DFT results

formula & space group & case & method & volume per atom [Å³/atom] & measured \\
\hline
Be2LiZnAl2 & Pm & - & GGA-PBE & 15 & - \\
magnesium zinc oxide MgZn2O3 & No. 119 & - & MACE-MPA-0 (machine-learned potential) & 12 & - \\
In3GaP3As & No. 44 & Imm2-type order, 42% pairs of dissimilar atoms & MACE-MPA-0+D3(BJ) (machine-learned potential) & 25 & - \\
Zr4CN3 & No. 65 & - & r²SCAN & 12 & - \\
rock-salt ZrN & Fm-3m & - & GGA-PBE & 12 & volume 11.99 Å³/atom (diffraction) \\
β-tin(II) selenide & - & - & rev-vdW-DF2 & 27 & SnSe (Fm-3m): volume 27.27 Å³/atom (diffraction) \\
strontium manganese iron oxide Sr2MnFeO6 & No. 123 & -0.8% equibiaxial strain in (100) & MACE-MPA-0 (machine-learned potential) & 12 & - \\
Cu-Ga-Cd compound CuGaCd & No. 47 & -2.25% equibiaxial strain in (001) & GGA-PBEsol & 17 & - \\
hafnium titanium niobium nitride HfTiNbN3 & No. 164 & under uniaxial strain of +1.5% in the [0001] direction & GGA-PBEsol & 10 & - \\
titania (TiO2) & No. 1 & - & PW91 & 25 & TiO2 (P42/mnm): volume 10.41 Å³/atom (diffraction) \\
tantalum titanium silicide TaTi3Si4 & No. 47 & +2.4% equibiaxial strain in (100) & LDA & 15 & - \\
L12 Pd3Fe & No. 221 & - & MACE-MPA-0 (machine-learned potential) & 15 & - \\